tetragonal calcium tungstate was studied in PET-OMat-S (machine-learned potential), where its volume per atom equals 13.6 Å³ per atom. Experiment gives it a volume of 13.03 Å³/atom (diffraction).